First-principles data

evGW0@r²SCAN gives 2H-SiC [#186] a theoretical widest band gap in the vicinity of the Fermi level of 3.214 eV and a theoretical gap between the highest occupied and lowest unoccupied levels of 3.214 eV. Experimentally, SiC (P63mc) has a band gap of 3.3 eV (2H, indirect).
MS0 predicts that a (001) thin film of Fe2Pd6Ag (~8 Å thick, indexed on the ordered crystal's axes, outermost Fe replaced by Ni) has a D(E) averaged from about 0.2 eV below to about 0.2 eV above EF of 0.610 states/eV per atom, a spin polarization near the Fermi level of -29.94 % and a maximum local spin moment of 1.426 μ_B.
rev-vdW-DF2 gives Ta substituting for Nb in Nb2WMoSe8 [P-6m2] (1 in 6) a D(E) averaged from about 0.4 eV below to about 0.4 eV above EF of 0.411 states/eV per atom.
HSE06 predicts that KBPO4F [#9] has an a-axis lattice constant of 4.340 Å, a b of 7.928 Å and a c of 12.33 Å.
rVV10 predicts that a substitutional Ga impurity at the Sn site (next to 6 S) in Sn5S6Se4 [#8] (substituted fraction x = 1/10) (remark: doubtful: it relaxed to a cell whose proportions differ from the given one's by over 8%) has a theoretical widest band gap in the vicinity of the Fermi level of 0.421 eV and a theoretical gap between the highest occupied and lowest unoccupied levels of 0.000 eV. Experimentally, undoped SnS1.2Se0.8 (alloy, P-3m1) has an optical gap of 1.71 eV (300 K, piezoreflectance).
PBEsol gives Bi substituting for Zr (site 1 of 2) in Zr4SnS8 [R-3m] (1 in 8) a D(E) averaged from about 0.4 eV below to about 0.4 eV above EF of 0.346 states/eV per atom.
r²SCAN predicts that a neutral vacant Ba site in Ba2Au3AgGa4 [#115] (30-atom host supercell) has an average outward displacement of the defect's nearest neighbors of -0.058 Å and a greatest distance moved by any host atom of 0.161 Å.
PBEsol predicts that Pu4Bi3Sb [Pm-3m] (remark: doubtful) has a formation energy of -0.51 eV/atom.
r²SCAN gives neutral B in an interstitial position in Hf3Ti2Pt3 [#193] (32-atom host supercell) a D(E) averaged from about 0.4 eV below to about 0.4 eV above EF of 0.821 states/eV per atom.
HSE06 gives a neutral vacant Sr site (next to 2 Ga and 5 Zn) in Sr4Zn3Ga [#25] (32-atom host supercell) a D(E) averaged from about 0.4 eV below to about 0.4 eV above EF of 0.653 states/eV per atom.
DD-r²SCANH gives Na2CaPbCl6 [#146] a theoretical widest band gap in the vicinity of the Fermi level of 7.048 eV and a theoretical gap between the highest occupied and lowest unoccupied levels of 7.048 eV.
HSE06 gives a (10-10) thin film of Na3Ba3AsSb2 (~7 Å thick, indexed on the ordered crystal's axes, outermost Ba replaced by Sr) an electron affinity (EA) of 2.91 eV.